Computed values

compound; space group; system; theory; remark; result; experimental value
Ga2BN2P; Imm2; -; PET-MAD-S 1.6 (machine-learned potential); -; "average lattice thermal conductivity at 300 K 77.83 W/m·K; average κ_L at 300 K (isotopically pure) 84.00 W/m·K"; -
Li3As; Fm-3m; -; GGA-PBEsol; -; "average lattice thermal conductivity at 300 K 3.006 W/m·K; average κ_L at 300 K (isotopically pure) 3.031 W/m·K"; -
GaAl6BN8; F-43m; at 1.5 GPa; PET-MAD-S 1.6 (machine-learned potential); -; "average lattice thermal conductivity at 300 K 43.12 W/m·K; average κ_L at 300 K (isotopically pure) 44.25 W/m·K"; -
B2AsP; P-4m2; -; r²SCAN; -; "average lattice thermal conductivity at 300 K 400.1 W/m·K; κ_ph(300 K) perpendicular to the c axis 431.0 W/m·K; κ_L along the c axis at 300 K 338.2 W/m·K; average κ_L at 300 K (isotopically pure) 427.0 W/m·K"; -
NaBaAs; P4/nmm; -; r²SCAN; -; "average lattice thermal conductivity at 300 K 1.934 W/m·K; κ_ph(300 K) perpendicular to the c axis 2.133 W/m·K; average κ_L at 300 K (isotopically pure) 1.938 W/m·K"; -
ordered Ga0.5Al0.5N; R-3m; at 4.5 GPa; GGA-PBEsol; doubtful; "average lattice thermal conductivity at 300 K 21.98 W/m·K; κ_ph(300 K) perpendicular to the c axis 22.20 W/m·K; κ_L along the c axis at 300 K 21.54 W/m·K; average κ_L at 300 K (isotopically pure) 22.16 W/m·K"; -
In2AlN3; P-3m1; at 9 GPa; PET-OMat-S (machine-learned potential); -; "average lattice thermal conductivity at 300 K 9.552 W/m·K; κ_ph(300 K) perpendicular to the c axis 9.531 W/m·K; κ_L along the c axis at 300 K 9.593 W/m·K; average κ_L at 300 K (isotopically pure) 9.561 W/m·K"; -
15R-zinc(II) sulfide; -; biaxial ε_∥ = +1.5%, (0001) plane; PET-MAD-S 1.6 (machine-learned potential); doubtful: a label or description may not fit the structure that was computed; "average lattice thermal conductivity at 300 K 29.03 W/m·K; κ_ph(300 K) perpendicular to the c axis 30.87 W/m·K; κ_L along the c axis at 300 K 25.35 W/m·K; average κ_L at 300 K (isotopically pure) 31.47 W/m·K"; "unstrained ZnS (F-43m): thermal conductivity = 27 W/(m K) (300 K); unstrained ZnS (wurtzite, P63mc): thermal conductivity = 27 W/(m K) (in the basal plane)"
cubic boron arsenide; -; -; PET-MAD-S 1.6 (machine-learned potential); -; "average lattice thermal conductivity at 300 K 1250 W/m·K; average κ_L at 300 K (isotopically pure) 1433 W/m·K"; thermal conductivity = 1160 W/(m K) (295 K, time-domain thermoreflectance)
Ga6PAs5; P-4m2; -; PET-MAD-S 1.6 (machine-learned potential); -; "average lattice thermal conductivity at 300 K 28.37 W/m·K; κ_ph(300 K) perpendicular to the c axis 31.23 W/m·K; κ_L along the c axis at 300 K 22.64 W/m·K; average κ_L at 300 K (isotopically pure) 28.91 W/m·K"; -
CaMg2AsP; P-3m1; SL with (m, n) = (2, 2); r²SCAN; -; "average lattice thermal conductivity at 300 K 6.007 W/m·K; κ_ph(300 K) perpendicular to the c axis 6.910 W/m·K; κ_L along the c axis at 300 K 4.200 W/m·K; average κ_L at 300 K (isotopically pure) 6.106 W/m·K"; -
chalcopyrite silver indium diselenide; I-42d; -; GGA-PBEsol; doubtful; "average lattice thermal conductivity at 300 K 1.397 W/m·K; κ_ph(300 K) perpendicular to the c axis 1.433 W/m·K; average κ_L at 300 K (isotopically pure) 1.401 W/m·K"; thermal conductivity = 3 W/(m K) (chalcopyrite, 300 K)
Al3As2Sb; P3m1; at 2 GPa; PET-MAD-S 1.6 (machine-learned potential); -; "average lattice thermal conductivity at 300 K 28.38 W/m·K; κ_ph(300 K) perpendicular to the c axis 33.88 W/m·K; κ_L along the c axis at 300 K 17.36 W/m·K; average κ_L at 300 K (isotopically pure) 28.62 W/m·K"; -
ordered Mg0.5Zn0.5Se; R-3m; biaxial ε_∥ = -2%, (0001) plane; r²SCAN; doubtful; "average lattice thermal conductivity at 300 K 1.740 W/m·K; κ_ph(300 K) perpendicular to the c axis 1.777 W/m·K; κ_L along the c axis at 300 K 1.664 W/m·K; average κ_L at 300 K (isotopically pure) 1.752 W/m·K"; -
SrMgS2O8; R-3; -; r²SCAN; doubtful: two programs disagree under PBEsol; "average lattice thermal conductivity at 300 K 2.175 W/m·K; κ_ph(300 K) perpendicular to the c axis 2.472 W/m·K; κ_L along the c axis at 300 K 1.581 W/m·K; average κ_L at 300 K (isotopically pure) 2.183 W/m·K"; -
HfOSe; P4/nmm; -; PET-OMat-S+D3(BJ) (machine-learned potential); -; "average lattice thermal conductivity at 300 K 10.55 W/m·K; κ_ph(300 K) perpendicular to the c axis 12.76 W/m·K; κ_L along the c axis at 300 K 6.127 W/m·K; average κ_L at 300 K (isotopically pure) 10.87 W/m·K"; -
zinc-blende aluminium phosphide; -; -; GGA-PBEsol; -; "average lattice thermal conductivity at 300 K 84.41 W/m·K; average κ_L at 300 K (isotopically pure) 84.41 W/m·K"; thermal conductivity = 0.9 W/(cm K) (zincblende)
aluminum antimonide; -; at 3 GPa; PET-OMAD-S (machine-learned potential); -; "average lattice thermal conductivity at 300 K 41.63 W/m·K; average κ_L at 300 K (isotopically pure) 42.68 W/m·K"; AlSb (cubic, F-43m) at ambient pressure: thermal conductivity = 0.57 W/(cm K) (300 K)
BeCN2; I-4m2; ε_[001] = +1%, uniaxial; r²SCAN; doubtful; "average lattice thermal conductivity at 300 K 64.51 W/m·K; κ_L along the c axis at 300 K 56.78 W/m·K; average κ_L at 300 K (isotopically pure) 64.67 W/m·K"; -
Pb3Se2Te; P-3m1; -; PET-OMAD-S (machine-learned potential); -; "average lattice thermal conductivity at 300 K 1.273 W/m·K; κ_ph(300 K) perpendicular to the c axis 1.320 W/m·K; κ_L along the c axis at 300 K 1.178 W/m·K; average κ_L at 300 K (isotopically pure) 1.275 W/m·K"; -
YNiSb; F-43m; -; GGA-PBEsol; -; "average lattice thermal conductivity at 300 K 9.561 W/m·K; average κ_L at 300 K (isotopically pure) 9.818 W/m·K"; thermal conductivity = 2.3 W/(m K) (300 K, lattice part)
Ga3AlN4; I-42m; +1.2% biaxial strain in the (001) plane; PET-MAD-S 1.6 (machine-learned potential); -; "average lattice thermal conductivity at 300 K 107.7 W/m·K; κ_ph(300 K) perpendicular to the c axis 110.1 W/m·K; κ_L along the c axis at 300 K 103.0 W/m·K; average κ_L at 300 K (isotopically pure) 116.8 W/m·K"; -
mercuric telluride; F-43m; biaxial ε_∥ = +1.5%, (110) plane; GGA-PBEsol; doubtful: two programs disagree under PBEsol; "average lattice thermal conductivity at 300 K 2.318 W/m·K; average κ_L at 300 K (isotopically pure) 2.328 W/m·K"; unstrained HgTe (F-43m): thermal conductivity = 0.02 W/(cm K)
antifluorite disodium sulfide; Fm-3m; -; PET-MAD-S 1.6+D3(BJ) (machine-learned potential); -; "average lattice thermal conductivity at 300 K 9.221 W/m·K; average κ_L at 300 K (isotopically pure) 9.260 W/m·K"; -
indium tantalate; I41md; -; PET-OMAD-S (machine-learned potential); -; "average lattice thermal conductivity at 300 K 9.691 W/m·K; κ_ph(300 K) perpendicular to the c axis 8.460 W/m·K; κ_L along the c axis at 300 K 12.15 W/m·K; average κ_L at 300 K (isotopically pure) 9.697 W/m·K"; -
chalcopyrite magnesium silicon phosphide; -; ε_[100] = +2%, uniaxial; PET-OMat-S (machine-learned potential); -; "average lattice thermal conductivity at 300 K 17.20 W/m·K; κ_ph(300 K) perpendicular to the c axis 17.79 W/m·K; κ_L along the c axis at 300 K 16.01 W/m·K; average κ_L at 300 K (isotopically pure) 17.52 W/m·K"; -
GaAlAsSb; P3m1; -; r²SCAN; -; "average lattice thermal conductivity at 300 K 35.71 W/m·K; κ_ph(300 K) perpendicular to the c axis 39.82 W/m·K; average κ_L at 300 K (isotopically pure) 36.45 W/m·K"; -
Mg3ZnSe4; R-3m; at 7.5 GPa; PET-OMat-S (machine-learned potential); -; "average lattice thermal conductivity at 300 K 3.185 W/m·K; κ_ph(300 K) perpendicular to the c axis 3.071 W/m·K; κ_L along the c axis at 300 K 3.414 W/m·K; average κ_L at 300 K (isotopically pure) 3.240 W/m·K"; -
Mg2SSe; I-42d; -1% biaxial strain in the (001) plane; PET-OMAD-S+D3(BJ) (machine-learned potential); -; "average lattice thermal conductivity at 300 K 6.929 W/m·K; κ_ph(300 K) perpendicular to the c axis 6.971 W/m·K; κ_L along the c axis at 300 K 6.847 W/m·K; average κ_L at 300 K (isotopically pure) 7.142 W/m·K"; -
Sc2InN3; P-3m1; -; PET-MAD-S 1.6+D3(BJ) (machine-learned potential); -; "average lattice thermal conductivity at 300 K 15.63 W/m·K; κ_ph(300 K) perpendicular to the c axis 16.64 W/m·K; κ_L along the c axis at 300 K 13.63 W/m·K; average κ_L at 300 K (isotopically pure) 15.65 W/m·K"; -
GeSi2; Imma; ε_[010] = +1%, uniaxial; PET-OMat-S (machine-learned potential); -; "average lattice thermal conductivity at 300 K 47.86 W/m·K; average κ_L at 300 K (isotopically pure) 53.68 W/m·K"; -
ordered In0.25Al0.75P; Amm2; at 1.5 GPa; PET-MAD-S 1.6+D3(BJ) (machine-learned potential); -; "average lattice thermal conductivity at 300 K 36.23 W/m·K; average κ_L at 300 K (isotopically pure) 36.31 W/m·K"; -